Compound & Symmetry & Case & Theory & Remark & Result & experiment \\
\hline
ZnCsSb & P6$_3$/mmc, no. 194 & - & RS-DDH+SOC & - & calculated minimum direct energy gap 0.869 eV & - \\
FrAgCu$_2$Se$_2$ & C2/m & +1% (010) biaxial strain & DD-PBE0 & - & calculated minimum direct energy gap 3.131 eV & - \\
Sr$_2$Ge & Fm$\bar{3}$m, no. 225 & uniaxial strain ∥ [111]: -0.5% & MN12-SX & - & calculated minimum direct energy gap 0.848 eV & - \\
TlMgCuS2 & P2/c & at 1.5 GPa & DD-RSH-CAM & - & calculated minimum direct energy gap 3.179 eV & - \\
TlAsF$_6$ & R$\bar{3}$, no. 148 & +3% (11$\bar{2}$0) biaxial strain, out-of-plane dimension fixed & HSE & - & calculated minimum direct energy gap 6.519 eV & - \\
Na2YBiTe4 & P2/m & - & AM05 & - & calculated minimum direct energy gap 1.464 eV & - \\
IrTaHf$_2$O$_8$ & Cmm2, no. 35 & - & HSEsol & - & calculated minimum direct energy gap 2.392 eV & - \\
WTl$_6$O$_{12}$ & R$\bar{3}$, no. 148 & at the lattice parameters of La$_6$WO$_{12}$ & r²SCAN & - & calculated minimum direct energy gap 0.325 eV & - \\
NbAlO$_4$ & P2/c, no. 13 & biaxially strained by -1% in the (100) plane & GW (G0W0 from PBEsol) & - & calculated minimum direct energy gap 5.132 eV & - \\
AgBaAsSe$_3$ & P2$_1$/m, no. 11 & - & DFT-LDA & doubtful: the gap is so narrow that the bands may be crossed or inverted & calculated minimum direct energy gap 0.301 eV & - \\
V$_2$Mg$_3$O$_8$ & Cmce, no. 64 & +1.5% (100) biaxial strain, out-of-plane dimension fixed & r2SCAN+rVV10 & - & calculated minimum direct energy gap 3.687 eV & unstrained V2Mg3O8 (Cmce): optical gap 3.85 eV (fundamental absorption boundary, optical absorption) \\
ZnMg$_6$O$_7$ & R$\bar{3}$m, no. 166 & under 8 GPa & HSE & - & calculated minimum direct energy gap 5.752 eV & - \\
Ti$_2$IClBr$_4$ & Pm, no. 6 & at the lattice parameters of Zr$_2$IClBr$_4$ & r2SCAN+D3(BJ) & - & calculated minimum direct energy gap 0.557 eV & - \\
Al$_5$GaP$_5$As & Cm, no. 8 & +2% (001) biaxial strain, out-of-plane dimension fixed & HISS & - & calculated minimum direct energy gap 2.913 eV & - \\
Al$_6$Ge$_5$ & R$\bar{3}$c, no. 167 & - & evGW0@r2SCAN & - & calculated minimum direct energy gap 1.034 eV & - \\
Zn$_2$Mg$_5$O$_7$ & I4/mmm, no. 139 & under 5 GPa & HSE & - & calculated minimum direct energy gap 5.535 eV & - \\
beta-V$_2$Mg$_2$O$_7$ & - & -3% (010) biaxial strain, out-of-plane dimension fixed & HSE & - & calculated minimum direct energy gap 4.304 eV & - \\
Al$_3$PSb$_2$ & Imm2, no. 44 & - & DFT-LDA & - & calculated minimum direct energy gap 0.842 eV & - \\
BiNbO4 & C2/c & - & r²SCAN & - & calculated minimum direct energy gap 3.038 eV & BiNbO4 (P-1): band gap 3.36 eV (powder, diffuse reflectance) \\
wurtzite InSb & - & uniaxial strain ∥ [0001]: +1.5% & HSE & - & calculated minimum direct energy gap 0.249 eV; ΔE vs. the undeformed cell 2.101 meV atom⁻¹; stress along the uniaxial loading direction (positive for tension) 1.417 GPa & unstrained InSb (sphalerite, F-43m): band gap 0.17 eV (300 K, direct) \\
NaIO$_3$ & Pmn2$_1$, no. 31 & - & GW (G0W0 from r2SCAN) & doubtful: the step to a band edge, which was taken from another method's bands, may not hold here & calculated minimum direct energy gap 3.891 eV; median energy of optical transitions 8.025 eV & - \\
InGaSSe & R3m & -3% biaxial strain in the (0001) plane & HSE06+D3(BJ) & - & calculated minimum direct energy gap 2.048 eV & - \\
Na2SeO4 & I-42m & - & v2-sregTM & - & calculated minimum direct energy gap 4.240 eV & - \\
HfAgScS$_4$ & Imma, no. 74 & - & GGA-PBEsol & - & calculated minimum direct energy gap 0.427 eV & - \\
PbHfGe$_2$O$_8$ & P2/m, no. 10 & - & DD-r2SCANH & - & calculated minimum direct energy gap 2.810 eV & - \\
GaAl2P3 & C2221 & - & evGW0@r2SCAN & - & calculated minimum direct energy gap 2.249 eV & - \\
Sn$_4$HfS$_6$Se$_4$ & P3m1, no. 156 & biaxially strained by -1.5% in the (0001) plane & HSE06+D3(BJ) & - & calculated minimum direct energy gap 1.828 eV & - \\
PbTl$_2$HgCl$_4$ & C2/m, no. 12 & biaxially strained by -1% in the (100) plane & HSE & - & calculated minimum direct energy gap 3.183 eV & - \\
MgRb$_2$CsBr$_5$ & Immm, no. 71 & biaxially strained by -1.5% in the (100) plane & DFT-LDA & - & calculated minimum direct energy gap 3.654 eV & - \\
Ga$_2$Si$_2$O$_7$ & C2/m, no. 12 & at the lattice parameters of Al$_2$Si$_2$O$_7$ & GGA-PBEsol & - & calculated minimum direct energy gap 4.363 eV & - \\
NbScSr$_2$O$_6$ & R$\bar{3}$, no. 148 & - & TPSSh & - & calculated minimum direct energy gap 4.197 eV & - \\
TlHF$_2$ & R$\bar{3}$m, no. 166 & uniaxial strain ∥ [0001]: +0.5% & HSE & - & calculated minimum direct energy gap 5.631 eV & - \\